| crystal | symmetry | system | experiment | theory | remark | result |
|---|---|---|---|---|---|---|
| Ga4TeS3 | P3m1 | - | - | r2SCAN+D3(BJ) | - | lattice parameter along the a axis 3.711 Å; lattice parameter c 15.87 Å; crystallographic density D_x 4.409 g/cm3; average nearest-neighbour interatomic distance 2.399 Å; shortest Ga nearest-neighbour distance 2.364 Å; largest Ga–ligand distance in the first coordination shell 2.569 Å |
| ScGaSe2Te | Imm2 | - | - | BEEF-vdW | - | mean atomic volume 27.2 A^3/atom |
| InLuY2Mg2 | P-3m1, no. 164 | ε_biax = +1.5% in the (0001) plane | - | r2SCAN | without LO-TO splitting | highest Γ-point phonon frequency 244 1/cm |
| Al2Ga2BAs5 | R3m, no. 160 | - | - | rev-vdW-DF2 | doubtful: it includes the strain energy of another functional's geometry | formation enthalpy -0.20 eV per atom |
| half-Heusler NiYSb | - | ε_biax = -1.2% in the (001) plane | unstrained NiYSb (F-43m): thermal conductivity = 2.3 W/(m K) (300 K, lattice part) | PBEsol | doubtful | average ε_∞ 18.11; average lattice thermal conductivity at 300 K 10.54 W/(m·K); κ_lat ⊥ c at 300 K 10.85 W/(m·K); c-axis κ_lat at 300 K 9.919 W/(m·K); average κ_L at 300 K (isotopically pure) 10.83 W/(m·K); polarization-averaged long-wavelength refractive index 4.256 |
| Zn2CdBeO4 | R3m, no. 160 | - | - | PBEsol | - | conduction-band effective mass 0.17 m0 |
| BaLaCuO4 | I4mm | +1% biaxial strain in the (001) plane | - | LDA | - | calculated bandgap energy 0.00 eV |
| GaNaCs2F6 | Fm-3m, no. 225 | - | - | evGW@r2SCAN | - | calculated bandgap energy 11.49 eV |
| W3Ta2Ti | P4/mmm, no. 123 | - | - | r2SCAN+SOC | - | mean atomic volume 16.5 A^3/atom |
| Al2InNP2 | Imm2, no. 44 | at p = 4 GPa | - | HLE17 | - | calculated direct gap E_g,dir 1.580 eV |
| ThAgLiK2O4 | Cm, no. 8 | - | - | PBEsol | without LO-TO splitting | highest Γ-point phonon frequency 617 1/cm |
| AlNi2Ti | P63/mmc, no. 194 | - | AlNi2Ti (phase not stated): Young's modulus = 262.3 GPa (reaction phase in brazed joint, nanoindentation) | SevenNet-0 (machine-learned potential) | - | shear modulus (VRH average) 37.54 GPa; E_Hill 104.8 GPa; c11 242.8 GPa; c12 142.1 GPa; c13 130.0 GPa; c33 219.4 GPa |
| PdMn2Cr | Fm-3m, no. 225 | - | - | r2SCAN+rVV10 | doubtful: it includes the strain energy of another functional's geometry | formation enthalpy 0.09 eV per atom |
| Al3GaN4 | P-43m | - | - | HSE06 | doubtful: it includes the strain energy of another functional's geometry | GaN–AlN mixing energy (F-43m endmembers as reference) 0.367 meV/atom |
| SrHOI | P63mc, no. 186 | ε_biax = -2% in the (0001) plane | - | N12-SX | - | calculated direct gap E_g,dir 4.609 eV |
| Ti3VC4 | I4/mmm, no. 139 | - | - | PBEsol | - | electrical resistivity at 300 K 25.8 μΩ cm |
| In2Ga2AlAs2P3 | Cm | - | - | r2SCAN | - | m_h* (harmonic average over directions) 0.200 m0; maximum phonon frequency at Γ (simulation cell) 421.6 1/cm; In2Ga2AlP5–In2Ga2AlAs5 mixing energy (Imm2 endmembers as reference) 3.058 meV/atom |
| Ti2SSe3 | Pm | - | - | rVV10 | - | mean atomic volume 21.8 A^3/atom |
| In6N3PAs2 | P31m, no. 157 | at p = 6 GPa | - | PBEsol | - | min. optical phonon freq. at Γ (imag. as negative) 39.18 1/cm |
| BiKO2 | C2/c, no. 15 | - | - | r2SCAN | - | static ε_r 12.4 |
| Ag2HgGeSe2Te2 | Fmm2 | - | - | PET-OMAD-S (machine-learned potential) | - | B_0 48 GPa |
| Ta2CdO6 | Imm2, no. 44 | - | - | r2SCAN | doubtful | conduction-band effective mass 0.78 m0 |
| SnSiGe2 | Pm, no. 6 | uniaxial strain ε = +2% along [010] | - | GFN1-xTB (tight binding) | - | mean atomic volume 25.8 A^3/atom |
| LaAg | Pm-3m, no. 221 | - | - | AM05 | - | D(E) averaged from about 0.2 eV below to about 0.2 eV above E_F 1.115 states/eV per atom; average Fermi velocity 4.486 10⁵ m/s |
| C49 TiSi2 | Cmcm, no. 63 | - | - | HSE06 | without LO-TO splitting | highest Γ-point phonon frequency 476 1/cm |
| InGaBP3 | P63mc | -1% biaxial strain in the (0001) plane | - | PET-OMAD-S (machine-learned potential) | - | min. optical phonon freq. at Γ (imag. as negative) 35.69 1/cm |
| InBi3O | Pm-3m, no. 221 | - | - | HSE06 | without LO-TO splitting | highest Γ-point phonon frequency 71 1/cm |
| MnCu2SiSe4 | I-42m, no. 121 | - | - | PBEsol | - | mean atomic volume 21.0 A^3/atom |
| Na3IF2 | P-3m1, no. 164 | - | - | PBEsol | - | min. optical phonon freq. at Γ (imag. as negative) 67.22 1/cm |
| AgLa2C | R-3m, no. 166 | - | - | MACE-MPA-0 (machine-learned potential) | - | shear modulus (VRH average) 16.91 GPa; E_Hill 44.63 GPa; c11 67.78 GPa; c12 33.73 GPa; c13 29.68 GPa; c33 53.32 GPa |
| SrCa5P3At3 | Cm | at 4.5 GPa | - | PBEsol | - | static ε_r 11.6 |
| SrBaAs2 | P-6m2, no. 187 | - | - | PBEsol | - | formation enthalpy -1.06 eV per atom |